tetragonal Ni4 P2 Si5 V4 (I4/mmm, tetragonal); PBE; enthalpy of formation: -0.48 eV/atom
rhombohedral Ga1 In1 O6 Zn3 (R3m, rhombohedral); PBE; enthalpy of formation: -1.57 eV/atom
monoclinic Al1 Ga1 La2 O6 (C2/m, monoclinic), (001)-plane biaxial strain: +1%, cell clamped out of plane; SevenNet-0 (machine-learned potential); strain energy per atom: 2.740 meV per atom; direction-averaged in-plane stress σ_ip (positive for tension): 3.687 GPa
rhombohedral zinc tin trioxide (ZnSnO₃) (R32, rhombohedral), biaxially strained by +1% in the (0001) plane; PBEsol+D3; volume: 11.5 Å³ per atom
tetragonal Al2 Ga1 Sb3 (I-4m2, tetragonal); SevenNet-l3i5 (machine-learned potential); lowest zone-center optical phonon frequency (negative if imaginary): 54.68 1/cm
orthorhombic Al4 As3 P1 (Pmm2, orthorhombic); PET-MAD-S 1.6 (machine-learned potential); volume: 22.3 Å³ per atom
In2SeS, sheet, +1.2% biaxial strain in its plane; PBE; theoretical band gap: 1.44 eV
rhombohedral As4 Ga1 In3 (R3m, rhombohedral); PBE; a: 4.299 Å; unit cell dimension c: 42.19 Å; ρ: 5.265 g/cm3; average distance from each atom to its closest neighbor: 2.604 Å
monoclinic Al1 Ga1 O3 (Cm, monoclinic); r2SCAN+D3(BJ); volume: 9.9 Å³ per atom
tetragonal Au5 Cl4 H1 (I4/mmm, tetragonal), at 3 GPa; r2SCAN+D3(BJ); volume: 21.1 Å³ per atom
CaGeCl4 (P4/nmm); revTPSS (remark: doubtful: it includes the strain energy of another functional's geometry); enthalpy of formation: -1.46 eV/atom
orthorhombic C3 Ge1 Si4 (Amm2, orthorhombic), uniaxial [010] strain of +1.6%; r2SCAN; maximum distance from Ge to its first-shell neighbors: 2.229 Å; mean lateral strain ε_lat: -0.374 %
tetragonal Mn1 N2 Na4 S1 (P4/mmm, tetragonal), at 4.5 GPa; r2SCAN; volume: 14.1 Å³ per atom
monoclinic Nb3 S6 Se2 Sn1 (Pm, monoclinic); optB88-vdW; enthalpy of formation: -0.89 eV/atom
NaCl-type zinc telluride; r2SCAN; DOS near E_F (about ±0.2 eV): 0.441 states/eV per atom; avg. Fermi velocity v_F: 5.970 10⁵ m/s
β-trisilicon tetranitride, P63/m before relaxation; PBEsol+D3(BJ) (remark: doubtful: it includes the strain energy of another functional's geometry); enthalpy of formation: -1.34 eV/atom [observed: formation enthalpy -828 kJ/mol (powder, 298.15 K, fluorine combustion calorimetry)]
orthorhombic Ag2 Ge1 Pb1 Te4 (Ama2, orthorhombic); HSE06@PBE; theoretical min. direct gap: 1.031 eV
orthorhombic Al1 As2 In2 Sb1 (Imm2, orthorhombic), (010)-plane biaxial strain: +2.4%, cell clamped out of plane; PBEsol; strain energy per atom: 11.87 meV per atom; direction-averaged in-plane stress σ_ip (positive for tension): 2.799 GPa
trigonal Se (P3221); LDA; volume: 23.5 Å³ per atom [observed: volume 27.10 Å³/atom (diffraction)]
orthorhombic Pb1 S1 Sn1 Te1 (Pmm2, orthorhombic), biaxially strained by -1.5% in the (001) plane; r2SCAN; theoretical band gap: 0.00 eV
monoclinic Ge1 Sn1 (P2/c, monoclinic); PBEsol+SOC; theoretical band gap: 0.00 eV
hexagonal S4 V1 Zr1 (P-6m2, hexagonal); LDA; maximum site-projected spin moment: 0.367 μ_B
stishovite (SiO2) (P42/mnm); PBE0@PBE; theoretical band gap: 7.90 eV [observed: optical gap 8.75 eV (single crystal, 290 K, optical absorption threshold)]
tetragonal Ba2 O6 Ti1 Zr1 (P4mm, tetragonal), uniaxial [100] strain of -2%; rigid-ion Morse (force field) (remark: doubtful; without LO-TO splitting); highest Γ-point phonon frequency: 827 1/cm
MgZnSe2 (P3m1); r2SCAN (remark: without LO-TO splitting); highest Γ-point phonon frequency: 294 1/cm
orthorhombic N3 P1 Zr1 (Amm2, orthorhombic); PBEsol (remark: doubtful); average ε_∞: 6.131; n_avg (long-wavelength limit, mean over directions): 2.476
orthorhombic B2 Ni1 V1 (Pnma, orthorhombic); PBE; a: 5.851 Å; b-axis lattice constant: 3.020 Å; unit cell dimension c: 7.885 Å
HfTiO4 (Pc); r2SCAN; ρ: 7.470 g/cm3; average distance from each atom to its closest neighbor: 1.916 Å; a: 4.946 Å; b-axis lattice constant: 4.933 Å; unit cell dimension c: 5.323 Å; cell angle beta (conventional cell): 96.33 ° [observed: HfTiO4 (Pbcn): density 7.21 g/cm³]
trigonal Hf1 N3 Ta2 (P-3m1, trigonal); SCAN; DOS near E_F (about ±0.2 eV): 0.358 states/eV per atom
orthorhombic Mo1 O4 Sn1 (Cmmm, orthorhombic), [010]–[100] shear strain: +1.2%; PBE; magnetization M: 0.00 Bohr magnetons per atom
rhombohedral Ga1 In1 N2 (R-3m, rhombohedral); PBE (remark: without LO-TO splitting); highest Γ-point phonon frequency: 539 1/cm
tetragonal Ba2 Nb1 O6 V1 (P4/mmm, tetragonal), uniaxial [001] strain of -1.5%; PBEsol; DOS near E_F (about ±0.2 eV): 0.299 states/eV per atom; spin polarization near E_F: 39.64 %; strain energy per atom: 2.627 meV per atom; axial stress under uniaxial loading (tensile positive): -4.132 GPa